First-principles data

- Bi2Ba2O5 in Ima2: HSE06 calculated band gap Eg 2.47 eV
- TlHg2LiS4 in I-42m: SG4 C13 39.40 GPa, C33 56.56 GPa, C44 21.70 GPa, νH 0.359, longitudinal wave velocity of the polycrystalline aggregate 3.148 km/s, transverse sound velocity vt of the polycrystalline aggregate 1.478 km/s
- ZnMgSSe in R3m: r2SCAN+SOC average volume per atom 22.8 Å³/atom
- Nb2GaAlO8 in Cm: PBEsol (remark: doubtful) directionally averaged hole effective mass (harmonic mean) 2.685 m_0
- Be2Br3I in Cm, constrained to the Be2Cl3I lattice: HSE06+D3 calculated minimum direct band gap 5.979 eV
- BiTaLi6O8 in Fmm2, uniaxial [010] strain of -1%: PBEsol calculated band gap Eg 2.07 eV
- Ag2KCs3P2 in Pm: r²SCAN bulk modulus B 20 GPa
- BiSnNiSb in Pm: mBEEF (remark: doubtful: it includes the strain energy of another functional's geometry) formation energy from the elements 0.15 eV per atom
- AgCsC2 in P42/mmc: r²SCAN Hill-averaged shear modulus GH 10.51 GPa, modulus of elasticity (Hill average) 27.52 GPa, C11 131.6 GPa, C12 4.79 GPa, C13 7.44 GPa
- Al2TiO5 in Pnnm, at 10 GPa: MACE-MPA-0 (machine-learned potential) average volume per atom 11.3 Å³/atom
- akimotoite (MgSiO3) in R-3, +3% biaxial strain in the (11-20) plane: r²SCAN median of the energy distribution of optical transitions 13.82 eV, strain energy per atom 19.32 meV per atom, average in-plane stress (σxx + σyy)/2 (tensile > 0) 11.58 GPa
- CoHgC4N4Se4 in I-4, +1.6% biaxial strain parallel to (001): r²SCAN (remark: doubtful: it relaxed to a cell whose proportions differ from the given one's by over 8%) directionally averaged hole effective mass (harmonic mean) 2.509 m_0, largest local magnetic moment (spin contribution) 2.484 μB, strain energy per atom 0.616 meV per atom, average in-plane stress (σxx + σyy)/2 (tensile > 0) 0.278 GPa
- RuPtAgAl in F-43m: r²SCAN average vF 3.837 10⁵ m/s, spin polarisation in the vicinity of the Fermi level -49.47 %, largest local magnetic moment (spin contribution) 1.290 μB
- Hf3ZrFe4 in P4/mmm: PBEsol calculated band gap Eg 0.00 eV
- Au2Rh2Ca4CN in I4/mmm: WC average volume per atom 18.9 Å³/atom
- BaRuO4 in I41/amd: PBEsol largest local magnetic moment (spin contribution) 1.003 μB, median of the energy distribution of optical transitions 4.831 eV
- B7As3Sb4 in R3, -3.6% biaxial strain in the (0001) plane: GLLB-SC electron effective mass m* 0.34 m_0
- Ge2S3H2 in R-3: HSE06+D3 average volume per atom 21.8 Å³/atom
- CuCsC2 in P42/mmc: r²SCAN Hill-averaged shear modulus GH 11.78 GPa, modulus of elasticity (Hill average) 31.19 GPa, C11 148.5 GPa, C12 4.38 GPa, C13 8.87 GPa
- BaCo2Ge in P63/mmc: PBEsol+DMFT largest long-lived d-shell local moment in the paramagnetic state 0.634 μB, largest instantaneous d-electron local moment 1.483 μB, quasiparticle mass renormalization 2.134
- Pb4STe3 in R-3m, -3% biaxial strain in the (0001) plane: r²SCAN (remark: doubtful: the gap is so narrow that the bands may be inverted) directionally averaged hole effective mass (harmonic mean) 0.131 m_0
- C14H12O8S4 in P-1, -2% biaxial strain in the (001) plane: HSE06+D3 average volume per atom 11.2 Å³/atom; vs expt.: unstrained C14H12O8S4 (P-1): volume = 11.43 Å³/atom (100 K, diffraction)
- Zn3Mg3S5Se in P1: HSE06 calculated minimum direct band gap 3.761 eV
- Al2Ir2FeMnNb2 in P-4m2, +0.75% biaxial strain parallel to (001): MACE-MPA-0 (machine-learned potential) average volume per atom 14.4 Å³/atom